Within DFT-HSE06, the (11-20) surface of TaWN2 (P3m1) (t_film = 7.5 Å) (remark: doubtful: the cells may differ in a second way, such as a distortion that only some of them made, so their differences needn't come from the stated change) is found to have a theoretical bandgap energy of 0.17 eV.

MgZn2O3 (P-3m1) was studied in DFT-HSE06, where its theoretical bandgap energy equals 3.73 eV. As measured, MgZn2O3 (alloy, P63mc) has a band gap of 3.99 eV (film, optical transmission).

Within HISS, the (010) surface of K2HgTe2 (C2/m) (t_film = 3.5 Å) is found to have a theoretical bandgap energy of 2.89 eV.

Tl2TaNbO2Br8 (P1) was studied in DFT-HSE06, where its theoretical bandgap energy equals 1.85 eV.

Ta3WSe8 (Cm) was studied in HISS, where its theoretical bandgap energy equals 0.00 eV.

YScCu2O4 (P-3m1) was studied in DFT-HSE06, where its theoretical bandgap energy equals 3.76 eV.

The (110) surface of PtPd4Ni4 (I4/mmm) (t_film = 11.3 Å) was studied in DFT-HSE06, where its theoretical bandgap energy equals 0.00 eV.

TiAlN2 (P3m1) was studied in DFT-HSE06, where its theoretical bandgap energy equals 0.00 eV.

Ge2Sn3C3 (Pm) was studied in DFT-PBEsol, where its theoretical bandgap energy equals 0.00 eV.

Within DFT-HSE06, the (010) surface of AgCoF4 (Cmmm) (t_film = 10.9 Å) (remark: not the ground state) is found to have a theoretical bandgap energy of 2.58 eV.

BaSrBiCl (Cm) was studied in HISS, where its theoretical bandgap energy equals 1.60 eV.

Within HSE12s, Nb5V (C2/m) is found to have a theoretical bandgap energy of 0.00 eV.

Within HSEsol, KRbCdCl2Br2 (Cmcm) is found to have a theoretical bandgap energy of 3.93 eV.

The (001) surface of MnPd10 (C2/m) (t_film = 11.8 Å) was studied in DFT-HSE06, where its theoretical bandgap energy equals 0.00 eV.

Within EV93, YScCSe (R3m) is found to have a theoretical bandgap energy of 0.25 eV.

Within HSE12, the (100) surface of Zn6S5Se (C2) (t_film = 11.5 Å) is found to have a theoretical bandgap energy of 3.64 eV.

The (001) surface of Y3Ge2Si2 (C2/m) (t_film = 6.7 Å) was studied in HSEsol, where its theoretical bandgap energy equals 0.00 eV.

Within DFT-HSE06, the (11-20) surface of GaAl3As2Sb2 (P3m1) (6.3 Å film) is found to have a theoretical bandgap energy of 1.19 eV.

The (10-10) surface of CsMnBr3 (P63/mmc) (t_film = 13.1 Å) was studied in HISS (remark: not the ground state), where its theoretical bandgap energy equals 4.86 eV.

Within DFT-r2SCAN, the (110) surface of RuRh4Al5 (P4/mmm) (t_film = 8.4 Å) is found to have a theoretical bandgap energy of 0.00 eV.

Within DFT-HSE06, a (001)-oriented film of TiSe2 (t ≈ 8 Å, outermost Se atoms replaced with Te) is found to have a theoretical bandgap energy of 0.00 eV.

Within DFT-r2SCAN, CaMgF4 (C2/c) is found to have a theoretical bandgap energy of 7.90 eV.

HfZrCSb (P-3m1) was studied in HSE12s, where its theoretical bandgap energy equals 0.00 eV.

Ti3ZnAl2 (P4/mmm) was studied in DFT-HSE06, where its theoretical bandgap energy equals 0.00 eV.